First-principles data

compound; space group; case; theory; remark; cell volume per atom [Å³ per atom]; experimental value
B2 nickel monoaluminide; No. 221; -1.5% biaxial strain in the (111) plane; PBE; -; 11.8; unstrained NiAl (Pm-3m): volume = 11.96 Å³/atom (diffraction)
trigonal S7 Se1 Sn2 V2; No. 156; -2% uniaxial strain along [11-20]; PBE+D3(BJ); -; 19.8; -
orthorhombic rhenium molybdenum oxide (ReMoO6); No. 74; at 4.5 GPa; rev-vdW-DF2; -; 13.3; -
cubic magnesium zinc oxide (Mg3ZnO4); No. 221; -; PBE; -; 9.8; -
orthorhombic Al1 Ga1 P1 Sb1; No. 25; -; PW91; -; 25.2; -
alpha-elemental boron; -; -; CHGNet 0.3.0 (machine-learned potential); -; 7.3; volume = 7.32 Å³/atom (diffraction)
orthorhombic Fe3CoPdNi intermetallic; No. 38; -1.5% uniaxial strain along [001]; MACE-MPA-0 (machine-learned potential); -; 12.3; -
orthorhombic tantalum titanium silicide (TaTiSi2); No. 47; -; r²SCAN; -; 15.0; -
Pt4Mn3Al; Im-3m; -; optB88-vdW; not the ground state; 15.0; -
ZrHfS4; R-3m; -; PBEsol; -; 18.3; -
Mn4N; Pm-3m; -; PBE; doubtful; 10.6; volume = 11.57 Å³/atom (diffraction)
monoclinic Hf3 O8 Si1; No. 10; at 3 GPa; PET-MAD-S 1.6 (machine-learned potential); -; 11.2; -